Q: What does MACE-MPA-0 (machine-learned potential) give for FeMoPSb (space group P3m1, trigonal)?
A: The bulk modulus is 119 GPa.

Task: estimate the MACE-MPA-0 (machine-learned potential) result for IrNi3Ge4 (space group P21/m, monoclinic).
Answer: bulk modulus 131 GPa

Q: What does CHGNet 0.3.0 (machine-learned potential) give for Ta (space group Im-3m)?
A: The bulk modulus is 195 GPa.
In the lab, it shows a bulk modulus of 200 GPa.

Task: estimate the EAM (force field) result for ZrCo2 (space group Fd-3m, cubic).
Answer: bulk modulus 162 GPa
In the lab, ZrCo2 (Fd-3m) shows a bulk modulus of 153 GPa.

Task: estimate the PET-MAD-S 1.6 (machine-learned potential) result for Y2Sc5InN8 (space group P4/mmm, tetragonal).
Answer: bulk modulus 177 GPa

Q: What does DFT (PBEsol) give for Mg2HgSeTe2 (space group I-4m2, tetragonal)?
A: The bulk modulus is 41 GPa.

Q: What does PET-OMat-S (machine-learned potential) give for Pd2PSb2I (space group P21, monoclinic)?
A: The bulk modulus is 78 GPa.

Task: estimate the MACE-MPA-0 (machine-learned potential) result for LuYbAl2O6 (space group P-3m1, trigonal).
Answer: bulk modulus 156 GPa

Q: What does GFN1-xTB (tight binding) give for Ga2AlPAs2 (space group P3m1)?
A: The bulk modulus is 60 GPa.

Q: What does rigid-ion Morse (force field) give for BaSrZrTiO6 (space group P4/nmm, tetragonal)?
A: The bulk modulus is 171 GPa.

Q: What does SevenNet-l3i5 (machine-learned potential) give for BaAl2 (space group Fd-3m, cubic)?
A: The bulk modulus is 46 GPa.

Q: What does MACE-MPA-0 (machine-learned potential) give for WPbO4 (space group Pnna, orthorhombic)?
A: The bulk modulus is 58 GPa.
Experimentally, WPbO4 (I41/a) has a bulk modulus of 67 GPa.